First-principles data

## wurtzite zinc(II) selenide (P63mc)
HSE06 results
theoretical band gap: 2.5 eV
measured: band gap = 2.83 eV (wurtzite)

## Ba2YInTe5 (Cmc21)
HSE06 results
theoretical band gap: 1.4 eV
measured: band gap = 1.36 eV (powder, diffuse reflectance)

## bismuth selenide chloride (Pnma)
HSE06+D3 results
theoretical band gap: 2.4 eV

## ordered Hg0.5Cd0.5Se0.5S0.5 (R3m)
G0W0 with spin-orbit coupling results
theoretical band gap: 0.6 eV

## Ba2InSbTe5 (Pnma)
r2SCAN+rVV10 results
theoretical band gap: 0.9 eV

## CuCo4InS8 (F-43m)
HSE06 results
theoretical band gap: 1.5 eV

## Cu8GeS6 (Pna21)
r²SCAN results
theoretical band gap: 1.2 eV

## CdSb2F8 (C2/m)
optB86b-vdW results
theoretical band gap: 4.0 eV

## Ba2S3 (C2/c)
DD-RSH-CAM with spin-orbit coupling results
theoretical band gap: 3.5 eV

## MgNi4Al8 (I4/mmm)
r²SCAN results
theoretical band gap: 0.0 eV

## SrSbSe2F (P4/nmm)
HSE06 results
remark: without spin-orbit coupling
theoretical band gap: 0.1 eV

## CaV3O8 (P21/m)
r2SCAN+U results
theoretical band gap: 0.3 eV

## lithium orthogermanate (Cmcm)
HSE06 results
theoretical band gap: 6.2 eV

## CaRh3Ge7 (R-3c)
r2SCAN+rVV10 results
theoretical band gap: 0.0 eV

## Ti5MnSb2 (I4/mcm)
r²SCAN results
theoretical band gap: 0.0 eV

## SrSn3S4 (Pm)
HSE06 results
theoretical band gap: 1.1 eV